hexagonal AlScSb2 (P63mc) was studied in PBEsol, where its calculated band gap equals 0.0 eV.
Within HSE06, 2H-gallium antimonide is found to have a calculated band gap of 0.7 eV. In experiments on GaSb (P63mc), the band gap is 0.84 eV (nanostructure, monochromated valence EELS onset).
K2FeRuO6 (Fm-3m) (1 + 1 superlattice) was studied in OFR2, where its calculated band gap equals 0.0 eV.
TaRhCuPt3 (R3m) was studied in HSE06, where its calculated band gap equals 0.0 eV.